How well do first-principles methods describe ThHg3 (P63/mmc)?

Lattice constant c
- experiment: 4.902 Å (Ni3Sn type)
- calculated, r2SCAN: 4.971 Å

Lattice constant a
- experiment: 6.716 Å (Ni3Sn type)
- calculated, r2SCAN: 6.799 Å

Volume
- experiment: 23.94 Å³/atom (diffraction)
- calculated, PBEsol: 23.96 Å³/atom
- calculated, r2SCAN: 24.87 Å³/atom